DFT results

## cubic Pt₂In₂O₇ (Fd3̄m)
r²SCAN+U results
density: 9.74 g/cm³
energy above competing phases: -113 meV/atom

## (0001)-oriented rhombohedral Si₂AsH₄ surface (R3̄)
r²SCAN results
surface energy: 0.02 J/m²

## CsTaW6S14 (P-6)
r²SCAN+rVV10 results
volume: 25.3 Å³ per atom

## trigonal SrSc₂AsS₂ (P3̄m1)
r²SCAN results
surface energy of the lowest termination of the easiest face: 0.58 J/m²
work function of the lowest termination of the easiest face: 2.55 eV

## rhombohedral RuIr (R3̄m)
r²SCAN results
magnetic moment: 0.00 μB per atom

## monoclinic La₂Si₂O₇ (lanthanum pyrosilicate) (P2₁/c)
r²SCAN results
volume: 14.5 Å³ per atom
measured: La2Si2O7 (P-1): volume = 13.17 Å³/atom (diffraction)

## double perovskite La₂MgIrO₆
r²SCAN results
formation energy: -2.77 eV per atom

## trigonal Hf₁₂GaC₉Bi₆ (P3̄1m)
r²SCAN results
density: 11.46 g/cm³
energy above competing phases: 48 meV/atom
cohesive energy: 6.55 eV/atom
states at Fermi level: 0.26 per eV per atom

## YHf7S12 (C2/m)
r²SCAN results
density: 6.93 g/cm³
energy above competing phases: 6 meV/atom
cohesive energy: 6.05 eV/atom
states at Fermi level: 0.41 per eV per atom

## InTaO4 (P4/m)
r²SCAN, with faces that a learned potential relaxed and DFT didn't results
formation energy of a 5 nm particle, from slabs that a learned potential relaxed and DFT didn't: -2.382 eV per atom

## WMoAs4Te4 (Pmma)
DD-r²SCANH with spin-orbit coupling results
theoretical band gap: 1.01 eV

## Ca2SbI (R-3m)
HSE results
theoretical band gap: 1.73 eV